{"formula": "LiInSiO4", "sg": "Pnma", "xc": "r2SCAN, of the electrons alone, at long wavelengths", "birefringence": 0.034, "refractive index n": 1.769}
{"formula": "triclinic BaRe2O8·H2O", "sg": "P-1, #2", "xc": "r2SCANh", "magnetic moment [μB/atom]": 0.00}
{"formula": "monoclinic Ag2InGaO4", "sg": "P2/m, #10", "xc": "r²SCAN", "magnetic moment [μB/atom]": 0.00}
{"formula": "monoclinic zinc tungsten oxide", "case": "temperature: 300", "xc": "Boltzmann equation in the hybrid HSE06", "mean phonon thermal conductivity at 300 K from Boltzmann transport with the HSE06 hybrid functional [W/m-K]": 3.65, "HSE06 Boltzmann-transport lattice thermal conductivity κ_l along the poorest-conducting direction at 300 K [W/m-K]": 1.94, "ratio of κ_L along the most conductive direction to that along the least conductive at 300 K (Boltzmann transport, HSE06)": 2.85, "mean relative phonon linewidth at 300 K (BTE, HSE06) [%]": 2.90, "HSE06 BTE fraction of phonon thermal conductivity arising from intermode tunneling at 300 K [%]": 10.00, "measured": "thermal conductivity = 4.54 W/(m K) (along c, 300 K, steady-state longitudinal heat flow)"}
{"formula": "chalcopyrite CdGeP2", "sg": "I-42d", "xc": "r2SCAN+rVV10", "κ_L along the highest-κ direction at 300 K (r2SCAN, BTE) [W/m-K]": 14.25}
{"formula": "LiTiPt2", "sg": "I4/mmm", "xc": "r²SCAN", "√⟨v_F²⟩ [10⁵ m/s]": 5.82, "plasma frequency for light polarized along a [eV]": 2.28, "ω_p,b [eV]": 2.28, "ω_p,c [eV]": 7.35}
{"formula": "tetragonal ZnSnBi2(110) surface", "sg": "I-42d, #122", "xc": "r2SCAN+rVV10", "γ_surf [J m⁻²]": 0.52}
{"formula": "cation-ordered wurtzite Zn3WN4(230) surface", "xc": "r²SCAN", "γ_surf [J m⁻²]": 1.07}
{"formula": "monazite lanthanum(III) phosphate", "case": "wavelength: 193, thickness: 1000, diameter: 30, bias: 2, gap: HSE06, bands: hse06", "xc": "a photodiode's simulation (drift-diffusion, with HSE06's gap and carriers and r2SCAN's spectrum)", "photodiode quantum efficiency (QE) at 193 nm [%]": 0.00, "bandwidth-efficiency product [GHz]": 0.00}
{"formula": "orthorhombic NbVO5", "sg": "Pnma, #62", "xc": "r2SCAN+rVV10", "E_form [eV per atom]": -2.72}
{"formula": "NaSi", "sg": "C2/c", "xc": "r2SCAN+rVV10", "D_calc [g/cc]": 1.82, "formation energy with respect to competing phases [meV atom⁻¹]": -62, "E_coh [eV per atom]": 3.04}
{"formula": "monoclinic PbCu2O2", "sg": "C2/c, #15", "case": "temperature: 900, bands: hse06, carriers: holes, doping: 19", "xc": "perturbation theory (r2SCAN)", "AMSET input high-frequency relative permittivity": 8.0}
{"formula": "orthorhombic ordered Ga0.5Al0.5N", "sg": "Pna21, #33", "xc": "r²SCAN", "total (electronic + ionic) dielectric constant": 9.0}
{"formula": "Co2FeAl", "sg": "Fm-3m", "xc": "r2SCAN, for the best-conducting or the mean polarisation", "lowest plasmon energy (best-conducting or mean polarization) [eV]": 1.15}
{"formula": "rhombohedral LiUO3", "sg": "R3c, #161", "xc": "r2SCAN+U", "E_form [eV per atom]": -3.17, "measured": "formation enthalpy = -1522.3 kJ/mol (298.15 K)"}
{"formula": "tetragonal LaFe2Ge2", "sg": "I4/mmm, #139", "xc": "r²SCAN", "magnetic moment [μB/atom]": 1.09}